DFT results

Crystal; Symmetry; Case; observed; Functional; Remark; Result
RbScO2; P63/mmc; -; a = 3.25, c = 12.79 Å (β, X-ray diffraction); GGA-PBE; -; "a-axis length 3.285 Å; unit-cell parameter c 12.88 Å; calculated density 4.481 g/cm³; average nearest-neighbour interatomic distance 2.352 Å; minimum distance from O to its nearest neighbors 2.183 Å; distance from O to its farthest first-shell neighbor 2.183 Å"
tetragonal La2ScInO6; P4/mmm; -; -; GGA-PBE; -; heat of formation -2.77 eV atom⁻¹
cubic Ca3Ga; Fm-3m; -; -; GGA-PBEsol; -; V/N 29.1 Å^3/atom
tetragonal SrLaFe2O6; P4/mmm; uniaxial strain ∥ [001]: +1%; -; GGA-PBEsol; -; "DOS near EF (about ±0.2 eV) 0.306 states/eV per atom; spin polarisation in the vicinity of the Fermi level -46.76 %; maximum atom-resolved spin moment 2.682 μ_B; E_strain 0.763 meV atom⁻¹; uniaxial stress σ (positive in tension) 2.434 GPa"
anti-Ruddlesden-Popper Sr4P2O; I4/mmm; -; -; LAK; doubtful: it includes the strain energy of another functional's geometry; heat of formation -1.74 eV atom⁻¹
tetragonal BaPd2PAs; P4/mmm; under biaxial strain of +2% in the (001) plane; -; MACE-MPA-0 (machine-learned potential); -; V/N 22.1 Å^3/atom
rhombohedral Al2NP; R3m; -; -; MACE-MPA-0+D3(BJ) (machine-learned potential); -; V/N 14.8 Å^3/atom
PdNi3GeSi3; Pm; -; -; MS2; doubtful: it includes the strain energy of another functional's geometry; heat of formation -0.35 eV atom⁻¹
GaAlNAs; P3m1; -1% biaxial strain in the (0001) plane; -; PBE+D3; -; V/N 16.5 Å^3/atom
cubic LiCaF3; Pm-3m; -; -; HSE06@PBE; -; calculated minimum direct band gap 9.130 eV
tetragonal NaNb4O5F; P4/mmm; under biaxial strain of +1% in the (001) plane; -; r²SCAN; -; "a-axis length 4.195 Å; unit-cell parameter c 8.193 Å; calculated density 5.685 g/cm³; average nearest-neighbour interatomic distance 2.175 Å; minimum distance from F to its nearest neighbors 2.129 Å; distance from F to its farthest first-shell neighbor 2.129 Å"
orthorhombic Li3FeN2; Ibam; +1% uniaxial deformation along [010], cell otherwise fixed; -; GGA-PBEsol; -; net magnetization 0.13 Bohr magnetons per atom
CaF2-type NiSi2; -; P = 3 GPa; NiSi2 (Fm-3m) at ambient pressure: volume 13.17 Å³/atom (diffraction); PET-MAD-S 1.6 (machine-learned potential); -; V/N 12.7 Å^3/atom
rhombohedral ScBiO3; R32; -; -; GGA-PBE; -; heat of formation -2.26 eV atom⁻¹
tetragonal La4InSnSi4; P4/m; P = 1.5 GPa; -; GGA-PBE; -; V/N 24.9 Å^3/atom
rhombohedral LiFePO4; R-3; under biaxial strain of +1.5% in the (0001) plane; unstrained LiFePO4 (olivine, Pnma): ordered moment 3.93 μB (single crystal, for Fe, 10 K, single-crystal neutron diffraction); GGA-PBEsol; not the ground state; maximum atom-resolved spin moment 3.396 μ_B